Task: estimate the PET-OMat-S (machine-learned potential) result for NaLaNi4Si2 [P-6m2].
Answer: cell volume per atom 17.4 Å³ per atom

Task: estimate the PBE+U result for GdNiGa2Al2 [Cmcm].
Answer: cell volume per atom 17.6 Å³ per atom

Task: estimate the PET-OMat-S (machine-learned potential) result for In6AlSb7 [Cm].
Answer: lowest zone-centre optic mode frequency (negative when imaginary) 32.04 cm-1

Q: What does DFT-PBEsol give for ScNbGa2Sb2 [Amm2] (+2.4% biaxial strain parallel to (001), zero out-of-plane strain)?
A: The mean density of states in a window of roughly ±0.2 eV centred on E_F is 0.405 states/eV per atom, the E_strain is 15.20 meV per atom and the ⟨σ_∥⟩ (tension positive) is 5.162 GPa.

Task: estimate the rigid-ion Morse (force field) result for low cristobalite (SiO2).
Answer: single-crystal elastic constant C44 69.62 GPa
As measured, it has a C44 of 67.2 GPa (single crystal, Brillouin scattering).

Q: What does DFT-PBE give for B7N6Sb [I-4m2] (remark: doubtful: it includes the strain energy of another functional's geometry)?
A: The ΔH_f is -0.62 eV per atom.

Q: What does DFT-PBE give for CdHgZn2Te4 [Cm]?
A: The hole conductivity effective mass (directional harmonic mean) is 0.110 m₀.

Task: estimate the DFT-PBEsol result for LaOs3Si2 [P6/mmm] (uniaxial ε_[11-20] = +2%, ε_⊥ = 0).
Answer: uniaxial stress (tension positive) 5.340 GPa

Task: estimate the HSEsol result for In2AlGaAsSb3 [Amm2] (+5.4% shear strain between [001] and [010]) (remark: doubtful: the k-mesh, or the interpolation on it, may be too coarse).
Answer: calculated band gap E_g 0.16 eV

Q: What does DFT-r2SCAN give for Cs2CaV4O12 [P4/mmm]?
A: The CBM effective mass is 2.27 m₀.

Task: estimate the DFT (LDA) result for rock-salt NaCl (-1% uniaxial deformation along [001]).
Answer: cell volume per atom 20.6 Å³ per atom
Measurements on unstrained NaCl (Fm-3m) find a volume of 22.43 Å³/atom (298 K, diffraction).

Q: What does DFT-PBE give for SrCaSb4O12 [P-31m]?
A: The cell volume per atom is 15.0 Å³ per atom.